{"formula": "orthorhombic Mg2SnGeN4", "sg": "Pmn21, #31", "xc": "PET-OMat-S+D3(BJ) (machine-learned potential)", "bulk modulus B [GPa]": 138}
{"formula": "trigonal Li3YAs2", "sg": "P-3m1, #164", "xc": "GGA-PBEsol", "softest optical mode frequency at q = 0 (negative if unstable) [cm^-1]": 129.0}
{"formula": "monoclinic Ba4ZnCuO6", "sg": "C2/m, #12", "xc": "optB86b-vdW", "remark": "doubtful: it includes the strain energy of another functional's geometry", "formation energy [eV atom⁻¹]": -2.3}
{"formula": "orthorhombic Be2PN3", "sg": "Cmc21, #36", "xc": "r2SCAN meta-GGA", "density [g/cm^3]": 3.225, "mean distance to the closest neighbouring atom [Å]": 1.658, "lattice parameter a [Å]": 8.432, "b-axis lattice constant [Å]": 4.873, "unit-cell edge length c [Å]": 4.561, "mean nearest-neighbour (NN) distance of beryllium for a coordination number of 4 [Å]": 1.757, "measured": "a = 8.461, b = 4.878, c = 4.569 Å (powder X-ray diffraction, on the paper's own axes)"}
{"formula": "orthorhombic Ti3Ta6Mo2W", "sg": "Immm, #71", "xc": "r2SCAN meta-GGA", "D(E) averaged from about 0.4 eV below to about 0.4 eV above E_F [states/eV per atom]": 1.098, "maximum phonon frequency at Γ (simulation cell) [cm^-1]": 240.1, "excess enthalpy over a mechanical mixture of Immm TiTa2Mo and Immm TiTa2W [meV/atom]": 0.430}
{"formula": "rhombohedral Pb4SSe2Te", "sg": "R3m, #160", "case": "+3% biaxial strain in the (11-20) plane", "xc": "MS1", "computed minimum direct band gap [eV]": 0.910}
{"formula": "orthorhombic Cu4TiTe2S2", "sg": "Fmm2, #42", "xc": "r2SCAN meta-GGA", "computed bandgap [eV]": 1.0}
{"formula": "tetragonal MgCu2GeSe4", "sg": "I-42m, #121", "case": "+3% uniaxial strain along [001], other dimensions held", "xc": "HSE06 hybrid DFT", "computed minimum direct band gap [eV]": 1.187, "E(ε) − E(0) [meV/atom]": 4.296, "applied uniaxial stress (σ > 0 for tension) [GPa]": 2.186}
{"formula": "orthorhombic Y2InBiO7", "sg": "Ama2, #40", "xc": "GGA-PBEsol", "computed minimum direct band gap [eV]": 1.440}
{"formula": "monoclinic Nb4MoWC2N4", "sg": "Cm, #8", "xc": "PET-MAD-S 1.6 (machine-learned potential)", "VRH shear modulus G [GPa]": 182.4, "Hill-averaged Young's modulus [GPa]": 444.7, "maximum phonon frequency at Γ (simulation cell) [cm^-1]": 683.0, "excess enthalpy over a mechanical mixture of Amm2 Nb2WCN2 and Amm2 Nb2MoCN2 [meV/atom]": 1.191, "VRH Poisson's ratio": 0.219, "v_L (polycrystal) [km s⁻¹]": 7.365}
{"formula": "tetragonal Mg3Cu2In", "sg": "P4/mmm, #123", "case": "+0.75% biaxial strain in the (001) plane", "xc": "r2SCAN meta-GGA", "softest optical mode frequency at q = 0 (negative if unstable) [cm^-1]": 60.55}
{"formula": "AgCNS", "sg": "Pnnm", "case": "+0.75% biaxial strain in the (001) plane", "xc": "MACE-MPA-0 (machine-learned potential)", "remark": "without LO-TO splitting", "highest-frequency Γ mode without LO–TO splitting [cm^-1]": 2147, "measured": "unstrained AgCNS (C2/c): highest zone-centre phonon 2150 cm⁻¹ (powder, Raman)"}